Calculated properties

r2SCAN gives ScCu₂AlO₄ (space group P-3m1) an enthalpy of formation of -2.37 eV atom⁻¹.
vdW-DF2 predicts that InGeTe (space group R-3m) has a volume per atom of 36.2 A^3/atom.
HSE06 gives TiGeO4 (space group I-4m2) a calculated minimum direct band gap of 4.284 eV.
TM predicts that LaLuCo₂Si₂ (space group Imma) (uniaxial [100] strain of +2.4%) has a DOS near EF (about ±0.4 eV) of 0.637 states/eV per atom.
r2SCAN gives GeSn9 (space group R3m) a volume per atom of 34.1 A^3/atom.
r²SCAN-L predicts that TiWC (space group I41md) has a DOS near EF (about ±0.4 eV) of 0.423 states/eV per atom.
HSE06+D3 predicts that Bi₂OS₂ (space group P4/nmm) (remark: without LO-TO splitting) has a highest-frequency Γ mode without LO–TO splitting of 497 cm-1.
r2SCAN predicts that In₃AlSbAs₃ (space group Amm2) has a calculated electronic band gap of 0.29 eV.
PET-OMAD-S (machine-learned potential) predicts that Ga2B2AsBi3 (space group C2) has a B0 of 61 GPa.
HSE06 gives HfAlC₂ (space group P4/mmm) (uniaxial [001] strain of +1.2%) a frequency of the lowest Γ-point optical mode (negative values denote imaginary frequencies) of 187.9 cm-1.
PBEsol+DMFT predicts that Rh₂Sn₃Pb (space group Fmm2) has a largest lasting magnetic moment of any d shell in the paramagnetic regime of 0.041 Bohr magnetons, a highest instantaneous on-site magnetic moment of the d electrons of 1.156 Bohr magnetons and a quasiparticle mass renormalisation of 1.068.
LDA gives NaBeAs (space group P-6m2) a B0 of 51 GPa.
PBEsol predicts that Ta4WC2N3 (space group P3m1) has a B0 of 355 GPa.
r2SCAN gives ScNi₄Cu (space group F-43m) a calculated electronic band gap of 0.00 eV.
HISS predicts that LaGaTeSe (space group Pmc2₁) has a calculated electronic band gap of 0.87 eV.
DD-r²SCANH gives Cs₂RbGaF₆ (space group R-3) a calculated electronic band gap of 11.89 eV.
MACE-MPA-0 (machine-learned potential) gives NaGaI₄ (space group I-4) a Hill shear modulus of 1.56 GPa, a Young's modulus (Voigt–Reuss–Hill average) of 4.04 GPa, an elastic tensor component C11 of 3.41 GPa, an elastic tensor component C12 of 2.21 GPa, an elastic tensor component C13 of 3.63 GPa and an elastic tensor component C33 of 9.04 GPa.
HSE06 gives TaMoW₂ (space group Fm-3m) a DOS near EF (about ±0.2 eV) of 0.307 states/eV per atom.
r2SCAN gives LaPdCo4 (space group Cmmm) (remark: without LO-TO splitting) a highest-frequency Γ mode without LO–TO splitting of 301 cm-1.
HSE06 predicts that CaInFeF6 (space group P3m1) (remark: without LO-TO splitting) has a highest-frequency Γ mode without LO–TO splitting of 539 cm-1.
PBEsol predicts that YAgTe₂ (space group P2/m) (remark: doubtful) has a direction-averaged optical dielectric constant of 11.34, a Tr(κL)/3 at 300 K of 0.923 W m-1 K-1, a directionally averaged lattice thermal conductivity at 300 K without isotope scattering of 0.924 W m-1 K-1 and a directionally averaged long-wavelength refractive index of 3.367.
MS0 gives Al3PAsSb (space group Imm2) a volume per atom of 24.3 A^3/atom.
HSE06+BSE predicts that Ag₂VPO₆ (space group C2/m) ((010)-plane biaxial strain: +2%) has an Eb^exc of the direct-exciton ground state of 0.917 eV and a first bright exciton energy EX of 2.910 eV.
r2SCAN gives LaY₂Cu (space group P4mm) an enthalpy of formation of -0.04 eV atom⁻¹.
r2SCAN gives SrPdO3 (space group Cmcm) a volume per atom of 12.3 A^3/atom.
rVV10 predicts that monoclinic GaTe (space group C2/m) (+3% uniaxial strain along [010]) has a volume per atom of 31.7 A^3/atom. In experiments on unstrained GaTe (C2/m), the volume is 29.94 Å³/atom (diffraction).
PBEsol predicts that CoCu₂In₂ (space group P3m1) (under 16 GPa pressure) has a DOS near EF (about ±0.2 eV) of 0.660 states/eV per atom and a maximum atom-resolved spin moment of 0.000 Bohr magnetons.
PBEsol gives ordered Hg₀.₅Zn₀.₅S (space group Pna2₁) ((001)-plane biaxial strain: +2%) a calculated minimum direct band gap of 0.645 eV.
HSE06 predicts that Rb2AuI (space group R-3m) has a calculated electronic band gap of 3.50 eV.
HSE06 gives Sr₂PdAuN (space group P4/mmm) an enthalpy of formation of -0.41 eV atom⁻¹.
PBEsol predicts that Al₂HfZn₃ (space group P4/mmm) has a product of resistivity and electron mean free path along the c direction of 34.39 10⁻¹⁶ Ω m².
PET-OMAD-S (machine-learned potential) gives In₃PS₃ (space group Cm) (using the In₃AsS₃ cell parameters) a frequency of the lowest Γ-point optical mode (negative values denote imaginary frequencies) of 26.34 cm-1.